First-principles data

DFT (PBEsol) run on SnC2O6 (C2) (remark: without LO-TO splitting) finished: highest zone-center phonon = 1124 cm-1
MACE-MPA-0 (machine-learned potential) run on WSeO6 (P4/mmm) (remark: without LO-TO splitting) finished: highest zone-center phonon = 711 cm-1
PET-OMat-S+D3(BJ) (machine-learned potential) run on rhombohedral bismuth selenide (remark: without LO-TO splitting) finished: highest zone-center phonon = 178 cm-1 [expt.: highest zone-centre phonon = 178 cm⁻¹ (at 4 K, by Raman scattering, on a single crystal)]
DFT (PBE) run on fluorite-type CoSi2 (Fm-3m) (remark: without LO-TO splitting) finished: highest zone-center phonon = 332 cm-1
DFT (PBE) run on wurtzite cadmium sulfide (remark: without LO-TO splitting) finished: highest zone-center phonon = 282 cm-1 [expt.: CdS (F-43m): highest zone-centre phonon = 246 cm⁻¹ (film, 4.1 nm, 100 K, in situ resonant Raman)]
PET-MAD-S 1.6 (machine-learned potential) run on arsenic trisulfide, freestanding sheet (remark: doubtful: it relaxed to a cell whose proportions differ from the given one's by over 8%; without LO-TO splitting) finished: highest zone-center phonon = 391 cm-1
PET-OMAD-S (machine-learned potential) run on ordered W0.75Mo0.25O3 (P4) (remark: without LO-TO splitting) finished: highest zone-center phonon = 1039 cm-1
SevenNet-0 (machine-learned potential) run on hcp cobalt (P63/mmc), biaxially strained by +2.4% in the (0001) plane (remark: without LO-TO splitting) finished: highest zone-center phonon = 270 cm-1
PET-OMAD-S (machine-learned potential) run on Ga2NAs (P-4m2), sheared by +2.25% between the [100] and [001] axes (remark: without LO-TO splitting) finished: highest zone-center phonon = 471 cm-1
DFT (PBEsol) run on rocksalt silver chloride (Fm-3m) (remark: without LO-TO splitting) finished: highest zone-center phonon = 117 cm-1 [expt.: highest zone-centre phonon = 105 cm⁻¹ (290 K, far-infrared reflection)]
r2SCAN meta-GGA run on Sc2YN3 (C2/m), +1.5% biaxial (001) strain at constant perpendicular cell length (remark: without LO-TO splitting) finished: highest zone-center phonon = 604 cm-1
DFT (PBEsol) run on ordered PbHf0.5Zr0.5O3 (P4mm) (remark: without LO-TO splitting) finished: highest zone-center phonon = 786 cm-1
optB88-vdW run on CdI2-type palladium ditelluride (remark: without LO-TO splitting) finished: highest zone-center phonon = 155 cm-1
MACE-MPA-0 (machine-learned potential) run on Si5Ge7 (Cm) (remark: without LO-TO splitting) finished: highest zone-center phonon = 416 cm-1
PET-OMat-S (machine-learned potential) run on Sc4MgCaSe8 (F-43m) (remark: without LO-TO splitting) finished: highest zone-center phonon = 276 cm-1
Stillinger-Weber (force field) run on ordered ZnSe0.5Te0.5 (P3m1), sheared by +4.5% between the [11-20] and [1-100] axes (remark: without LO-TO splitting) finished: highest zone-center phonon = 315 cm-1
PET-OMAD-S+D3(BJ) (machine-learned potential) run on beta-H2CdO2, biaxially strained by -0.8% in the (0001) plane (remark: without LO-TO splitting) finished: highest zone-center phonon = 3637 cm-1 [expt.: unstrained H2CdO2 (P-3m1): highest zone-centre phonon = 3607 cm⁻¹ (powder, infrared absorption)]
DFT (PBEsol) run on ruthenium, biaxially strained by +0.5% in the (0001) plane (remark: without LO-TO splitting) finished: highest zone-center phonon = 268 cm-1
DFT (PBEsol) run on hcp cadmium (remark: without LO-TO splitting) finished: highest zone-center phonon = 104 cm-1
DFT (PBE) run on Pt2CoSi6 (Immm) (remark: without LO-TO splitting) finished: highest zone-center phonon = 382 cm-1
PBE+D3(BJ) run on WS2 (P63/mmc), +0.8% biaxial strain in the (0001) plane (remark: without LO-TO splitting) finished: highest zone-center phonon = 434 cm-1 [expt.: unstrained WS2 (P63/mmc): highest zone-centre phonon = 438.3 cm⁻¹ (powder, 300 K, infrared reflectance)]
rigid-ion Morse (force field) run on titanium orthosilicate (Cmmm), biaxially strained by -3% in the (001) plane (remark: without LO-TO splitting) finished: highest zone-center phonon = 1013 cm-1
MACE-MPA-0 (machine-learned potential) run on CdCo3O4 (Pm) (remark: not the ground state; without LO-TO splitting) finished: highest zone-center phonon = 499 cm-1
MACE-MPA-0 (machine-learned potential) run on GaSn11 (Cm) (remark: without LO-TO splitting) finished: highest zone-center phonon = 127 cm-1
MACE-MPA-0 (machine-learned potential) run on InAlO3 (R3c), on the lattice of GaAlO3 (remark: without LO-TO splitting) finished: highest zone-center phonon = 806 cm-1
DFT (PBEsol) run on α-VNaO2, biaxially strained by +1.5% in the (001) plane (remark: not the ground state; without LO-TO splitting) finished: highest zone-center phonon = 501 cm-1
DFT (PBEsol) run on Al4Cu (Ccce) (remark: without LO-TO splitting) finished: highest zone-center phonon = 339 cm-1
EAM (force field) run on WMo (Cmmm), -3% biaxial strain in the (001) plane (remark: without LO-TO splitting) finished: highest zone-center phonon = 268 cm-1
PET-OMAD-S (machine-learned potential) run on Cd3Pd (Pm-3m), ε_[001] = -1.5%, uniaxial (remark: without LO-TO splitting) finished: highest zone-center phonon = 174 cm-1
Stillinger-Weber (force field) run on ordered CdS0.5Se0.5 (P3m1), P = 1.5 GPa (remark: without LO-TO splitting) finished: highest zone-center phonon = 371 cm-1
DFT (PBE) run on PbZrSr2O6 (P4/mmm) (remark: without LO-TO splitting) finished: highest zone-center phonon = 717 cm-1
DFT (PBEsol) run on VLi7O6 (R3) (remark: without LO-TO splitting) finished: highest zone-center phonon = 700 cm-1